First-principles data

Calculations on CaHfMoO6 (F-43m, cubic) with r2SCAN yield a calculated band gap of 1.67 eV.

With HSE06@PBE, we obtain for lithium orthotellurate (R-3, rhombohedral) a calculated band gap of 4.92 eV.

With RPBE, we obtain for Ge5C3 (Pm) a calculated band gap of 0.00 eV.

With LDA, we obtain for BST50 (P4/mmm, tetragonal) (cell parameters taken from BaSrZr2O6) a calculated band gap of 1.48 eV. As measured, Ba0.5Sr0.5TiO3 (alloy, Pm-3m) has an optical gap of 3.96 eV (film).

With r2SCAN, we obtain for cadmium chloride (R-3m, rhombohedral) a calculated band gap of 4.05 eV. In experiments on it, the band gap is 6.4 eV (single crystal, near-normal-incidence reflectance).

Calculations on Cr3GaB4 (Pmmm, orthorhombic) (+2.4% biaxial strain parallel to (001)) with PBE+rVV10L yield a calculated band gap of 0.00 eV.

Calculations on titanium dioxide (Fd-3m, cubic) with HSEsol yield a calculated band gap of 4.82 eV. Experimentally, TiO2 (anatase, I41/amd) has a band gap of 3.2 eV.

Calculations on Sc2In2YAlN6 (Cm, monoclinic) with r2SCAN yield a calculated band gap of 2.07 eV.